Simulation summary

Crystal & Symmetry & Case & measured & Method & Remark & Result \\
\hline
CrWN2 (chromium tungsten nitride) & P-6m2, No. 187 & -1.5% biaxial strain in the (0001) plane, other dimensions held & - & r2SCAN+rVV10 & - & calculated electronic band gap 0.0 eV \\
Li3AlAs2Mo2O14 & P-1, No. 2 & - & - & BLYP & - & calculated minimum direct band gap 2.839 eV \\
15R-zinc(II) sulfide & - & - & volume = 19.85 Å³/atom (15-layer polytype, diffraction) & DFT (PBEsol) & - & mean atomic volume 19 A^3/atom \\
Mg3Co5O8 & Pm & - & - & DFT (PBE) & not the ground state & magnetic moment per atom 0.9 μ_B/atom \\
Co3GeSi2 & Cmmm & +2% biaxial strain in the (010) plane & - & DFT (PBEsol) & - & lattice parameter a 4.066 angstrom; unit-cell edge length b 11.75 angstrom; c-axis length 2.816 angstrom; ρ_calc 7.546 g/cm³; average distance from each atom to its closest neighbor 2.382 angstrom; shortest Si nearest-neighbour distance 2.351 angstrom \\
InAs (indium(III) arsenide) & - & -3% biaxial strain in the (001) plane & unstrained InAs (cubic, F-43m): band gap = 0.36 eV (300 K) & hybrid DFT (HSE06) & - & calculated minimum direct band gap 0.463 eV \\
LuSbPNF2 & Pm, No. 6 & +1.6% biaxial strain in the (010) plane & - & DFT (PBE) & - & lattice parameter a 7.195 angstrom; unit-cell edge length b 3.741 angstrom; c-axis length 8.444 angstrom; ρ_calc 5.600 g/cm³; average distance from each atom to its closest neighbor 2.162 angstrom; shortest Lu nearest-neighbour distance 2.017 angstrom \\
TaSiC2 & P6_3mc, No. 186 & - & - & DFT (PBEsol) & - & average DOS within approximately ±0.2 eV of the Fermi level 0.331 states/eV per atom \\
AlBAs2 & P3m1, No. 156 & - & - & DFT (PBEsol) & - & average DOS within approximately ±0.4 eV of the Fermi level 0.287 states/eV per atom \\
FeNiB2 (iron nickel boride) & Amm2, No. 38 & -0.5% biaxial strain in the (001) plane & - & DFT (PBEsol) & - & magnetic moment per atom 0.2 μ_B/atom \\
PbB2GeO6 & R-3 & -0.5% biaxial strain in the (0001) plane & - & DFT (PBE) & - & lattice parameter a 4.822 angstrom; c-axis length 16.96 angstrom; ρ_calc 5.797 g/cm³; average distance from each atom to its closest neighbor 1.558 angstrom; shortest B nearest-neighbour distance 1.385 angstrom; longest B bond length in the first coordination shell 1.385 angstrom \\
Ga2AlAs3 (gallium aluminum arsenide) & Imm2, No. 44 & +2% uniaxial strain along [010] & - & GFN1-xTB (tight binding) & without LO-TO splitting & highest phonon wavenumber at q = 0 (without LO–TO splitting) 317 cm^-1 \\
In2Al2PBi3 & Pmm2, No. 25 & - & - & PET-MAD-S 1.6 (machine-learned potential) & - & mean atomic volume 32 A^3/atom \\
MgAl2ZrO6 & R32 & - & - & MACE-MPA-0 (machine-learned potential) & without LO-TO splitting & highest phonon wavenumber at q = 0 (without LO–TO splitting) 733 cm^-1 \\
KSrCO3F & P-6m2, No. 187 & +1% biaxial strain in the (0001) plane & unstrained KSrCO3F (P-6m2): optical gap = 6.36 eV (single crystal, UV transmission cut-off wavelength) & DFT (PBE) & - & calculated electronic band gap 4.0 eV \\
MnBi (manganese bismuthide) & P6_3/mmc, No. 194 & at 1.5 GPa & MnBi (low-temperature phase, NiAs type, P63/mmc) at ambient pressure: band gap = 0 eV (metallic, no gap) & revTPSS & - & calculated electronic band gap 0.0 eV \\
AlSbFe2O6 & R3, No. 146 & - & - & r2SCAN0 & - & magnetic moment per atom 0.0 μ_B/atom \\
cubic perovskite barium titanium oxide & - & -0.8% biaxial strain in the (001) plane & - & DFT (PBE) & - & strain energy Es 1.846 meV per atom; ⟨σ∥⟩ (tension positive) -2.599 GPa \\
AgCu2Ti2 & R3m & - & - & vdW-DF-cx & - & average DOS within approximately ±0.2 eV of the Fermi level 1.043 states/eV per atom \\
GeSiN2O & Cc, No. 9 & - & - & GLLB-SC & - & electron effective mass 0.44 m₀ \\
ordered W0.25Mo0.75N & P2/m, No. 10 & -1% uniaxial strain along [010] & - & DFT (PBEsol) & - & longest W bond length in the first coordination shell 2.154 angstrom; mean ε_trans 0.259 % \\
tetragonal caesium superoxide & I4/mmm, No. 139 & -1% biaxial strain in the (001) plane & - & SCAN & - & average DOS within approximately ±0.2 eV of the Fermi level 2.280 states/eV per atom; average Fermi velocity 0.955 10⁵ m/s; strain energy Es 1.289 meV per atom; ⟨σ∥⟩ (tension positive) -0.672 GPa \\
W-Co-Al compound W2CoAl5 & P4/mmm, No. 123 & +1% uniaxial strain along [100] & - & DFT (PBEsol) & - & c-axis length 8.167 angstrom; ρ_calc 8.145 g/cm³; average distance from each atom to its closest neighbor 2.647 angstrom; shortest W nearest-neighbour distance 2.647 angstrom; longest W bond length in the first coordination shell 2.851 angstrom; mean ε_trans -0.352 % \\
ScFe2BiO6 (scandium iron bismuth oxide) & R3, No. 146 & - & - & SevenNet-0 (machine-learned potential) & - & lowest optical phonon frequency at Γ (imaginary shown as negative) 112.7 cm^-1 \\